{"formula": "PbBrI", "sg": "P3m1, #156", "case": "sheet, 3 layers", "xc": "PBEsol", "remark": "doubtful", "ionization energy [eV]": 5.98}
{"formula": "RbBiO2", "sg": "C2/c", "case": "(001) surface, 10.1 Å film", "xc": "PBE", "ionization energy [eV]": 4.34}
{"formula": "AlBN2", "case": "(11-20) film, about 7 Å thick (on the ordered crystal's own axes), with Ga for the outermost Al", "xc": "PBE", "ionization energy [eV]": 5.12}
{"formula": "chalcopyrite CuInSe2", "case": "(110)-oriented surface, 4.1 Å film", "xc": "PBEsol", "ionization energy [eV]": 5.35, "observed": "CuInSe2 (I-42d): ionisation energy = 5.65 eV (single crystal, (011) face, photoelectron spectroscopy)"}
{"formula": "beta-InSe", "sg": "P6_3/mmc, #194", "case": "sheet, 3 layers", "xc": "PBE+D3(BJ)", "ionization energy [eV]": 5.53}
{"formula": "SnSiO4", "sg": "C222_1, #20", "case": "(110)-oriented surface, 15.8 Å film", "xc": "PBE", "ionization energy [eV]": 8.24}
{"formula": "GeSb2Se4", "sg": "R-3m, #166", "case": "(11-20)-oriented surface, 3.9 Å film", "xc": "r2SCAN", "ionization energy [eV]": 5.44}
{"formula": "GaAlPSb", "sg": "P3m1, #156", "case": "(11-20)-oriented surface, 8.2 Å film", "xc": "PBE", "ionization energy [eV]": 4.91}
{"formula": "beta-Sn3N4", "sg": "P63/m", "case": "(0001) surface, 5.2 Å film", "xc": "LDA", "remark": "doubtful: the cell's symmetry or starting geometry may have kept it from a lower structure", "ionization energy [eV]": 5.76, "observed": "Sn3N4 (Fd-3m): ionisation energy = 5.9 eV (film)"}
{"formula": "Pb2SSe", "sg": "P4/nmm, #129", "case": "(100)-oriented surface, 4.3 Å film", "xc": "PBEsol", "ionization energy [eV]": 4.85}
{"formula": "ThTe3", "sg": "P21/m", "case": "sheet, 2 layers", "xc": "r²SCAN+rVV10", "ionization energy [eV]": 5.78}
{"formula": "LaYO3", "sg": "P2_1/m, #11", "case": "(010)-oriented surface, 3.8 Å film", "xc": "PBE", "ionization energy [eV]": 4.65}